Calculated properties

A slab cut parallel to the (100) plane of MgS$_3$Y$_2$ (approximately 8 Å thick, {110} in cubic notation) was studied in hybrid DFT (HSE06), where its density of states within about 0.2 eV of the Fermi energy equals 0.244 states/eV per atom.
Ir$_3$V$_2$Zn (P4/mmm) was studied in hybrid DFT (HSE06), where its density of states within about 0.4 eV of the Fermi energy equals 0.627 states/eV per atom.
Within LAK, Ga substituting for Sn in MgSnN2 (I-42d) (1 in 8) (remark: doubtful: the moment doesn't fit the electron count, so bands are partly filled on this k-mesh) is found to have a computed largest gap near E$_F$ of 1.863 eV and a computed E$_{LUMO}$ − E$_{HOMO}$ of 0.000 eV. In experiments on undoped MgSnN2 (alloy, Fm-3m), the band gap is 2.3 eV.
Within DFT (r2SCAN), a Re$_{Mn}$ center (next to 6 Al and 6 Mn) in rhombohedral Al$_8$Mn$_5$ (1-in-10 replacement) is found to have a substitution energy of 0.06 eV.
Within DFT (LDA), As$_2$SSc$_3$ (Immm) (remark: doubtful: it includes the strain energy of another functional's geometry) is found to have a ΔE$_f$ of -1.74 eV/atom.
Within r2SCAN+D3(BJ), the (10-11) surface of SrTiO3 (R-3) (8.9 Å film) is found to have a γ$_{surf}$ of 1.00 J/m².
A Na$_{V}$ center in palmierite-type O$_8$Sr$_3$V$_2$ (1-in-4 replacement) was studied in r2SCAN+rVV10 (remark: doubtful: the cell's symmetry or starting geometry may have kept it from a lower structure), where its substitution energy equals 12.95 eV.
Within mTASK, a Ga$_{Si}$ center in Ni$_2$Si$_2$Zr (I4/mmm) (doped with 25% gallium) is found to have a density of states within about 0.4 eV of the Fermi energy of 0.590 states/eV per atom.
A (010) slab of As$_3$Ga$_5$PSb (Cm) (4.0 Å thick film) was studied in DFT (PBEsol), where its VBM depth below vacuum equals 5.18 eV.
Within WC, the (110) surface of Nb2CrRu (P4/mmm) (8.7 Å film) is found to have a density of states within about 0.2 eV of the Fermi energy of 1.171 states/eV per atom.
NO$_5$Sc$_5$ (C2/m) was studied in SevenNet-0 (machine-learned potential), where its K$_0$ equals 145 GPa.
Within SCAN+rVV10, a Pb$_{Sn}$ center (site 4 of 4) in Ag$_9$Cu$_3$Sn$_4$ (Pm) (1-in-8 replacement) (remark: doubtful) is found to have a density of states within about 0.4 eV of the Fermi energy of 0.282 states/eV per atom.
Re substituting for Zn in Ag2ZnSiO4 (Pc) (1 in 4) was studied in GAM, where its computed largest gap near E$_F$ equals 0.541 eV and its computed E$_{LUMO}$ − E$_{HOMO}$ equals 0.541 eV.
Cs2Rb2OBr2 (I4/mmm) was studied in hybrid DFT (HSE06), where its computed electronic band gap equals 2.07 eV.
Within hybrid DFT (HSE06), a (010) film of ScHf5C6 (about 10 Å thick ({110} on the underlying cubic axes)) is found to have a computed electronic band gap of 0.00 eV.
Within HISS, a V$_{C}^{0}$ center (next to 3 Nb and 3 Ti) in Al$_2$C$_3$Nb$_2$Ti$_3$ (R$\bar{3}$m) (40-atom supercell) is found to have a density of states within about 0.4 eV of the Fermi energy of 0.286 states/eV per atom.
Within hybrid DFT (HSE06), Ag$_2$Al$_2$Sr (I4/mmm) is found to have a density of states within about 0.2 eV of the Fermi energy of 0.404 states/eV per atom.
A (11$\bar{2}$0) slab of CN$_3$Ti$_2$V$_2$ (R$\bar{3}$m) (5.9 Å thick film) was studied in DFT (r2SCAN), where its avg. NN distance r$_{NN}$ equals 1.937 angstrom, its geometric slab thickness excluding atomic radii equals 4.567 angstrom and its minimum nearest-neighbour distance equals 1.870 angstrom.
Within optPBE-vdW, a La$_{Sr}$ center (16-fold site) in P$_2$Pd$_5$Sr$_2$ (P4/mmm) (1-in-8 replacement) (remark: doubtful: it includes the strain energy of another functional's geometry) is found to have a substitution energy of -0.85 eV.
A 2D form of Al$_6$SeTe$_5$ was studied in DFT (r2SCAN), where its avg. NN distance r$_{NN}$ equals 2.578 angstrom, its separation of the outermost nuclei along the surface normal equals 5.466 angstrom, its lattice parameter a equals 4.055 angstrom, its lattice constant b equals 23.44 angstrom, its average distance between Te and its 3 nearest neighbours equals 2.679 angstrom and its average distance between Se and its 3 nearest neighbours equals 2.483 angstrom.
Within DFT (r2SCAN), an O$_{i}^{0}$ center in CHf$_3$Si (Cmcm) (30-site supercell, all Δμ = 0 relative to the elemental phases) (remark: doubtful) is found to have a defect formation enthalpy ΔH$_f$ of -3.83 eV.
A (110) slab of BiLa$_2$Te (I4$_1$/amd) (9.2 Å thick film) was studied in WC, where its computed electronic band gap equals 0.00 eV.
Within DFT (r2SCAN), TaNiGe (Pnma) is found to have an atomic volume of 14.0 A^3/atom.
A neutral Ge interstitial in SnGeSi4N8 (I-4) (28-atom cell, from the pure elements) was studied in DFT (PBEsol), where its defect formation enthalpy ΔH$_f$ equals 6.53 eV.
Within DFT (r2SCAN), CdS$_6$Sn$_5$ (C2/m) is found to have an average distance between S and its 6 nearest neighbours of 2.896 angstrom.
Within DFT (r2SCAN), a (001) slab of HfPd$_2$Pt (Cmcm) (4.6 Å thick film) is found to have a γ$_{surf}$ of 1.74 J/m².
Within DFT (PBEsol), Ni$_8$Ru (I4/mmm) is found to have a ΔE$_f$ of 0.05 eV/atom.
Within rev-vdW-DF2, a (010) slab of GeN$_4$Si$_2$ (P2$_1$/m) (7.4 Å thick film) (remark: doubtful: it includes the strain energy of another functional's geometry) is found to have a γ$_{surf}$ of 2.69 J/m².
CdMgO$_6$Zn$_4$ (Cm) was studied in DFT (PBEsol), where its atomic volume equals 12.5 A^3/atom.
La4Pd3PtGe4N4 (I-42m) was studied in DFT (PBEsol), where its density of states within about 0.4 eV of the Fermi energy equals 0.368 states/eV per atom and its formation energy referenced to the P4/nmm phases of LaPdGeN and LaPtGeN equals -2.954 meV/atom.
BiKMg (P4/nmm) was studied in HSE06@PBE, where its computed largest gap near E$_F$ equals 0.998 eV and its computed E$_{LUMO}$ − E$_{HOMO}$ equals 0.998 eV. Experiment gives it a band gap of 0.02 eV (single crystal, 5.2 K, scanning tunnelling spectroscopy).
A (100) slab of Co$_2$Mg$_3$Y$_2$ (Cmmm) (3.7 Å thick film) was studied in DFT (PBEsol), where its γ$_{surf}$ equals 1.19 J/m².